First-principles data

| formula | space group | system | theory | result | expt. |
|---|---|---|---|---|---|
| magnesium zinc oxide (Mg₃ZnO₄) | Pm3̄m, #221 | - | PBEsol | calculated largest gap near E_F 2.195 eV; calculated HOMO-LUMO energy gap ΔE_HL 2.195 eV | - |
| MgSiO₃ | C2/m, #12 | - | AM05 | V/N 9.3 A^3/atom | MgSiO3 (Pbca): volume 10.40 Å³/atom (diffraction) |
| HfZrTi2O8 | Pm | - | PET-OMat-S (machine-learned potential) | enthalpy of mixing ΔH_mix from the P21/m end members ZrTiO₄ and HfTiO₄ -0.058 meV atom⁻¹ | - |
| Fe2Ni2AsP | R-3m | - | PET-OMat-S (machine-learned potential) | K_0 172 GPa | - |
| tin platinum sulfide (SnPtS₄) | P3̄m1, #164 | bismuth atom occupying a tin lattice site, 1-in-4 doping, with +2% equibiaxial strain parallel to (0001) | PBE+D3(BJ) | a 3.687 Å; length of lattice vector c 10.20 Å; mean dopant-site bond length (CN = 6) 2.715 Å; change in average atomic volume -1.216 % | - |
| D019 WCo3 | P63/mmc | - | PBEsol | V/N 11.2 A^3/atom | volume 11.69 Å³/atom (diffraction) |
| V₃HfSi₄Ge₄ | C222, #21 | - | PBEsol | V/N 14.2 A^3/atom | - |
| SrHg2Si2 | Imm2 | under -1.2% of biaxial strain in the (001) plane (on the ordered crystal's own axes) | PBE | near-Fermi-level density of states (DOS, window half-width ≈ 0.4 eV) 0.307 states/eV per atom | - |
| tungsten molybdenum nitride (WMoN₂) | P3m1, #156 | - | MACE-MPA-0 (machine-learned potential) | formation energy per atom -0.19 eV per atom | - |
| baddeleyite (ZrO₂) | - | (0 1 0) surface plane, d_slab = 5.2 Å | LDA | CBM depth below vacuum 1.88 eV | ZrO2 (phase not stated): electron affinity 2.4 eV |
| InGa2N3 | Cm | - | PBEsol+D3(BJ) | electron effective mass m* 0.11 m0 | - |
| TaTiGe₂Si₂ | F222, #22 | (1 1 0) surface plane, d_slab = 8.4 Å | LDA | workfunction 4.44 eV | - |
| yttrium molybdenum selenide (YMoSe₃) | P3m1, #156 | - | PBE+D3(BJ) | V/N 25.6 A^3/atom | - |
| intermetallic NiCuAl₃ | P3̄m1, #164 | - | LDA | near-Fermi-level density of states (DOS, window half-width ≈ 0.4 eV) 0.201 states/eV per atom | - |
| antifluorite Li2S | Fm-3m | (111) surface, 16.5 Å film | PBE | specific surface energy 0.33 J/m^2 | - |
| hafnium sulfide (Hf₂S) | P6₃/mmc, #194 | phosphorus atom occupying a sulfur lattice site, on 1 of 8 sublattice sites | PBE | a 3.392 Å; length of lattice vector c 11.78 Å; mean dopant-site bond length (CN = 6) 2.625 Å; change in average atomic volume 0.496 % | - |